First-principles data

With PBEsol, we obtain for HfZrO₄ (001) in P2₁/m (7.1 Å thin film) (remark: doubtful: the cells may differ in a second way, such as a distortion that only some of them made, so their differences needn't come from the stated change) an ionisation energy of 5.88 eV. In experiments on GaSb (F-43m), the ionisation energy is 4.71 eV (photothreshold). Calculations on wurtzite GaSb (11-20) in P6₃mc (8.8 Å thin film) with PBE yield an ionisation energy of 4.80 eV. When SiC (cubic, F-43m) is measured, the ionisation energy is 7 eV (photoemission threshold). With LDA, we obtain for SiC (100) in C2/m (14.9 Å thin film) an ionisation energy of 4.39 eV. With LDA, we obtain for a silicon atom occupying an arsenic lattice site (site 3 of 3) in a sheet of Ge₂AsP (x_Si = 11.1%) (remark: doubtful) an ionisation energy of 5.46 eV. With r2SCAN+D4, we obtain for cotunnite-type CaH₂ (100) (8.9 Å thin film) an ionisation energy of 5.74 eV. With PBE, we obtain for ScAlN₂ (11-20) in P3m1 (5.0 Å thin film) an ionisation energy of 4.10 eV. With PBEsol, we obtain for a (110) slab of cubic diamond (C) (H-terminated 10.1 Å slab) an ionisation energy of 3.06 eV. Calculations on Ruddlesden-Popper Ba₂SnO₄ (001) in I4/mmm (19.9 Å thin film) with vdW-DF-cx yield an ionisation energy of 3.52 eV. With LAK, we obtain for the (001) surface of ZnSn2O5 in Cmcm (5.2 Å film) an ionisation energy of 6.37 eV. As measured, SrTiO3 (cubic perovskite, Pm-3m) has an ionisation energy of 7.5 eV ((001) face, photoelectron spectroscopy). With r2SCAN+D3(BJ)-ATM, we obtain for antiferrodistortive SrTiO₃ (100) (5.6 Å thin film) an ionisation energy of 5.70 eV. Calculations on SiSn (10-10) in P6₃mc (H-terminated 3.7 Å slab) with PBE yield an ionisation energy of 4.88 eV. When the (110) surface of ZnSe (F-43m) is measured, the ionisation energy is 6.82 eV ((110) face, photothreshold). Calculations on cubic ZnSe (110) (6.1 Å thin film) with PBE yield an ionisation energy of 5.70 eV. With PBE+D3(BJ), we obtain for a two-dimensional (2D) nanosheet of CuC₂N₂S₂ in P-1 (1L) (remark: not the ground state) an ionisation energy of 5.81 eV. Calculations on the (11-20) surface of BeZn2S3 in P3m1 (3.7 Å film) with LDA yield an ionisation energy of 6.61 eV. With PBEsol, we obtain for GaBN₂ (11-20) in P3m1 (7.2 Å thin film) an ionisation energy of 5.27 eV. Calculations on α-PbO2-type GeO₂ (001) in Pbcn (7.2 Å thin film) with PBEsol yield an ionisation energy of 7.48 eV. Calculations on a two-dimensional (2D) nanosheet of W₂Se₃Te in C2/m (2 monolayers) with PBE+D3(BJ) yield an ionisation energy of 5.06 eV. Calculations on a sheet of Bi3SbTe6 in Cm (1 layer) with r2SCAN+D4 (remark: doubtful) yield an ionisation energy of 5.46 eV. Calculations on a sheet of In2TeS with HSEsol (remark: doubtful) yield an ionisation energy of 6.39 eV. With LDA, we obtain for a two-dimensional (2D) nanosheet of Sc₃BiS₂Se₂Te₂ (remark: doubtful) an ionisation energy of 5.85 eV. Calculations on the (11-20) surface of Hg3S2Te in P3m1 (8.5 Å film) with PBE+D3(BJ) yield an ionisation energy of 5.13 eV. Calculations on a two-dimensional (2D) nanosheet of Ga₃Te₂Se in Cm (1L) with r2SCAN+D3(BJ) (remark: doubtful) yield an ionisation energy of 5.27 eV. With SCAN, we obtain for a two-dimensional (2D) nanosheet of Bi₂Sb₂Se₃Te₃ (remark: doubtful) an ionisation energy of 5.79 eV. Calculations on a sheet of ZrS2 with LDA yield an ionisation energy of 6.49 eV. With PBEsol, we obtain for the (010) surface of YSc2In2N5 in Immm (7.0 Å film) an ionisation energy of 3.91 eV. Calculations on θ-Al₂O₃ (100) (5.7 Å thin film) with WC yield an ionisation energy of 7.14 eV. Calculations on CrF₂ (010) in P2₁/c (6.9 Å thin film) with PBE+U yield an ionisation energy of 5.43 eV. With PBE, we obtain for B1 NaH (001) (21.5 Å thin film) an ionisation energy of 4.18 eV. With PBE0@PBE, we obtain for ZrO₂ (100) in P4₂/nmc (7.2 Å thin film) an ionisation energy of 7.45 eV. Calculations on a two-dimensional (2D) nanosheet of Hf₂TiS₆ in C2/m (2 monolayers) with rev-vdW-DF2 yield an ionisation energy of 6.30 eV. Calculations on a two-dimensional (2D) nanosheet of AlCl₃ in C2/m (1L) with PBE+D3 yield an ionisation energy of 7.89 eV. Calculations on the (11-20) surface of In2NP in P3m1 (5.7 Å film) with PBE yield an ionisation energy of 5.03 eV.